{"formula": "Ni4TlPb4Bi8", "sg": "Pm", "case": "(100) surface, no spin", "xc": "r2SCAN", "surface energy [J m⁻²]": 0.16}
{"formula": "Dy2Os2Sn", "sg": "C2/c", "xc": "PBEsol", "remark": "4f moments left out", "magnetic moment [μB/atom]": 0.00}
{"formula": "LiBeVO4", "sg": "R3", "xc": "r2SCAN", "magnetic moment [μB/atom]": 0.00}
{"formula": "Heusler TbCu2In", "case": "temperature: 300", "xc": "PET-OMat, anharmonic (SCPH), on a structure that the potential relaxed and DFT didn't", "static ω_min in the supercell (SCPH, ML potential, T = 300 K) [1/cm]": 36, "lowest cell-doubling ω_static (SCPH, 300 K, MLIP) [1/cm]": 36, "SCPH anharmonicity parameter σ at T = 300 K with quantum nuclear motion, using a machine-learning interatomic potential": 0.27, "SCPH phonon free energy at 300 K using a machine learning interatomic potential [meV per atom]": -54.6, "lowest temperature of dynamical stability from SCPH with an MLIP [K]": 0.0, "anharmonicity score at 300 K for classical nuclei from SCPH with an ML potential": 0.26}
{"formula": "(118) lanthanum orthovanadate surface", "sg": "I4_1/a", "xc": "r2SCAN", "remark": "perhaps lowered by a distortion", "surface energy [J m⁻²]": 0.83}
{"formula": "Sc2InTe4", "sg": "Cmcm", "case": "neutral Te vacancy defect (Vac_Te), Te-rich", "xc": "r2SCAN+rVV10", "formation enthalpy [eV]": 1.63}
{"formula": "Ru9Zn7Sb8", "sg": "Fm-3m", "xc": "r2SCAN", "atomic volume [A^3/atom]": 17.6, "experimental value": "volume = 17.58 Å³/atom (293 K, diffraction)"}
{"formula": "Sr2ZnScAsO3", "sg": "P4/nmm", "xc": "r2SCAN", "ΔH_f [eV per atom]": -2.62}